Simulation summary

Within DFT (PBEsol), In2ScSiS2 (C2/c, No. 15) (under 2 GPa) is found to have a DOS near E_F (about ±0.4 eV) of 0.292 states/eV per atom.
NbZr2Se3Te3 (P3m1, No. 156) was studied in r2SCAN+rVV10, where its average volume per atom equals 26.9 Å3/atom.
Within r2SCAN+D3(BJ), Mo3Nb2Se10 (Cm, No. 8) ((001) plane strained biaxially by -1.2%) is found to have a first-shell Nb bond distance (max.) of 2.616 Å and a lattice strain Δd/d_0 of the (001) planes of 0.397 %.
Within PBEsol+D3(BJ)-ATM, SrGeCl6 (Fm-3m, No. 225) is found to have a Poisson's ratio ν_H in the Hill approximation of 0.359.
FeCsO6I (P312, No. 149) (under 5 GPa) was studied in DFT (r2SCAN), where its strong optical absorption onset E_onset at 10 μm⁻¹ equals 2.732 eV, its 589 nm refractive index equals 2.333, its k at 589 nm equals 0.001 and its 193 nm refractive index equals 1.430.
Within vdW-DF3-opt1, InCuAgY (F-43m, No. 216) is found to have a lowest optical-branch frequency at the BZ center (negative for an imaginary mode) of 97.77 cm⁻¹.
WO3 (P6/mmm) was studied in MACE-MPA-0 (machine-learned potential), where its average volume per atom equals 10.9 Å3/atom. In the lab, WO3 (P21/c) shows a volume of 13.22 Å³/atom (diffraction).
Within DFT (r2SCAN), Ni2Sc7Te2 (Imm2, No. 44) is found to have a DOS near E_F (about ±0.4 eV) of 0.837 states/eV per atom.
ZnPt5 (P4/mmm, No. 123) was studied in hybrid DFT (HSE06), where its ΔE_f equals -0.25 eV/atom.
Within r2SCAN+D3(BJ), TaPtTe5 (Cmcm) (+3% biaxial strain in the (010) plane) is found to have a DOS near E_F (about ±0.4 eV) of 0.316 states/eV per atom, a strain energy per atom of 22.46 meV/atom and a half-trace of the in-plane stress tensor (compression negative) of 4.052 GPa.
PtFe7 (Pmmm, No. 47) (fixed Fe7Ni cell) was studied in DFT (r2SCAN), where its K_0 equals 249 GPa.
Hg3Cd2Se5 (R-3m) was studied in hybrid DFT (HSE06), where its calculated electronic band gap equals 0.00 eV.
ordered Zr0.75Ti0.25O2 (Pmm2, No. 25) was studied in MACE-MPA-0 (machine-learned potential), where its average volume per atom equals 11.5 Å3/atom.
CoKO2 (R-3m, No. 166) was studied in DFT (r2SCAN) (remark: without LO-TO splitting), where its ω_max(Γ) equals 587 cm⁻¹.
Within r2SCAN+rVV10, IrCo3Ge4 (C2/m, No. 12) is found to have a ΔE_f of -0.10 eV/atom.
Within mBEEF, Cu3In2 (R-3m, No. 166) (remark: doubtful: it includes the strain energy of another functional's geometry) is found to have a ΔE_f of 0.23 eV/atom.
Within DFT (PBEsol), magnesium germanium diphosphide (I-42d, No. 122) (under biaxial strain of +3% in the (001) plane, other dimensions fixed) is found to have a strong optical absorption onset E_onset at 10 μm⁻¹ of 1.946 eV, a spectral reflectance at 589 nm of 41.82 %, a 589 nm refractive index of 4.382, a k at 589 nm of 1.078, a 193 nm refractive index of 1.274 and a k at 193 nm of 2.445.
Be3MgSeTe3 (Amm2, No. 38) was studied in hybrid DFT (HSE06), where its average volume per atom equals 23.7 Å3/atom.
InNi2PdSb (P3m1, No. 156) ((0001) plane strained biaxially by +2%) was studied in DFT (r2SCAN), where its DOS near E_F (about ±0.2 eV) equals 0.522 states/eV per atom, its strain energy per atom equals 11.32 meV/atom and its half-trace of the in-plane stress tensor (compression negative) equals 5.369 GPa.
Within DFT (PBEsol), Sn2PbBaO6 (Pmm2, No. 25) is found to have an effective mass of electrons of 0.23 m_e.
In3AlMo2Sc (Cmmm, No. 65) (Cmmm configuration, 25% heteroatomic pairs) was studied in DFT (r2SCAN), where its average volume per atom equals 19.1 Å3/atom.
Within PET-OMat-S (machine-learned potential), Ag2B2SSe3 (C2, No. 5) (C2 configuration, 33% heteroatomic pairs) is found to have an average volume per atom of 18.6 Å3/atom.
Sn3Fe2Hf (Cmmm, No. 65) was studied in TM, where its DOS near E_F (about ±0.2 eV) equals 0.764 states/eV per atom.
COS (R3m) (-1% biaxial strain in the (10-10) plane) was studied in DFT (LDA), where its average volume per atom equals 17.6 Å3/atom.